Calculated properties

With revPBE+D3(BJ), we obtain for MgO$_2$Zn (P$\bar{6}$m2) (under uniaxial strain of +1.6% in the [0001] direction) (remark: without LO-TO splitting) an ω$_{max}$(Γ) of 531 1/cm. Calculations on HgMg5Se2Te4 (P3m1) with PET-OMat-S (machine-learned potential) (remark: without LO-TO splitting) yield an ω$_{max}$(Γ) of 298 1/cm. With PET-OMat-S (machine-learned potential), we obtain for Al$_2$TaTi (I4/mmm) (remark: without LO-TO splitting) an ω$_{max}$(Γ) of 306 1/cm. With PBEsol, we obtain for Cd$_2$SeTe (R3m) (ε$_{biax}$ = +3% in the (0001) plane) (remark: without LO-TO splitting) an ω$_{max}$(Γ) of 172 1/cm. With PBEsol, we obtain for AlIn$_6$P$_3$Sb$_4$ (R3m) (under an applied pressure of 1 GPa) (remark: without LO-TO splitting) an ω$_{max}$(Γ) of 322 1/cm. Calculations on Al$_3$As$_2$GaSb$_2$ (Pm) (under uniaxial strain of +1% in the [010] direction) with PET-OMat-S (machine-learned potential) (remark: without LO-TO splitting) yield an ω$_{max}$(Γ) of 338 1/cm. With PBEsol, we obtain for PtSiV (F$\bar{4}$3m) (same cell size and shape as VCoSi) (remark: without LO-TO splitting) an ω$_{max}$(Γ) of 425 1/cm. Calculations on Al$_2$PSb (R3m) with PBE+D3 (remark: without LO-TO splitting) yield an ω$_{max}$(Γ) of 412 1/cm. With rigid-ion Morse (force field), we obtain for O$_4$SiSn (Cmmm) (+3% equibiaxial strain in (001), other strain components zero) (remark: without LO-TO splitting) an ω$_{max}$(Γ) of 855 1/cm. Calculations on AlC$_2$Nb (P4/mmm) with PET-OMat-S (machine-learned potential) (remark: without LO-TO splitting) yield an ω$_{max}$(Γ) of 603 1/cm. With CHGNet 0.3.0 (machine-learned potential), we obtain for C (Fd-3m) (-2% biaxial strain in the (001) plane) (remark: without LO-TO splitting) an ω$_{max}$(Γ) of 1095 1/cm. When unstrained C (diamond, Fd-3m) is measured, the highest zone-centre phonon is 1332 cm⁻¹ (single crystal, Raman). With r2SCAN, we obtain for an isolated sheet of Bi$_2$S$_3$ (in-plane ε$_{xx}$ = ε$_{yy}$ = -1%) (remark: without LO-TO splitting) an ω$_{max}$(Γ) of 297 1/cm. Calculations on CuPt-ordered AsIn$_2$P (R3m) (+3% equibiaxial strain in (0001), other strain components zero) with PW91 (remark: without LO-TO splitting) yield an ω$_{max}$(Γ) of 277 1/cm. With MACE-MPA-0 (machine-learned potential), we obtain for epsilon-In$_2$S$_3$ (+2.4% equibiaxial strain in (0001), other strain components zero) (remark: without LO-TO splitting) an ω$_{max}$(Γ) of 281 1/cm. As measured, unstrained In2S3 (beta, I41/amd) has a highest zone-centre phonon of 368 cm⁻¹ (300 K, Raman). With PBEsol, we obtain for L12 Pt3Sn (Pm-3m) (-1.5% biaxial strain in the (110) plane) (remark: without LO-TO splitting) an ω$_{max}$(Γ) of 184 1/cm. With PBEsol, we obtain for MgSSeZn (P3m1) (remark: without LO-TO splitting) an ω$_{max}$(Γ) of 345 1/cm. With rigid-ion Morse (force field), we obtain for Li2CaSiO4 (P3121) (remark: without LO-TO splitting) an ω$_{max}$(Γ) of 908 1/cm. With GFN1-xTB (tight binding), we obtain for Al5P2As3 (Imm2) (remark: without LO-TO splitting) an ω$_{max}$(Γ) of 413 1/cm. With PET-OMAD-S (machine-learned potential), we obtain for GeSi3C3Sn (C2) (remark: without LO-TO splitting) an ω$_{max}$(Γ) of 790 1/cm. With rVV10, we obtain for B$_2$InN$_3$ (Fmm2) (remark: without LO-TO splitting) an ω$_{max}$(Γ) of 1115 1/cm. Calculations on KNbSe$_2$ (P6$_3$/mmc) (ε$_{biax}$ = -3% in the (0001) plane) with PET-OMAD-S (machine-learned potential) (remark: without LO-TO splitting) yield an ω$_{max}$(Γ) of 314 1/cm. With r²SCAN+rVV10, we obtain for trigonal Te (P3121) (remark: without LO-TO splitting) an ω$_{max}$(Γ) of 137 1/cm. As measured, it has a highest zone-centre phonon of 141 cm⁻¹ (Raman at room temperature). With PBE, we obtain for AgLi (Pm$\bar{3}$m) (same cell size and shape as AgMg) (remark: without LO-TO splitting) an ω$_{max}$(Γ) of 250 1/cm. Calculations on InN$_2$Sc (P4/mmm) (under uniaxial strain of +3.6% in the [110] direction) with r2SCAN (remark: without LO-TO splitting) yield an ω$_{max}$(Γ) of 540 1/cm.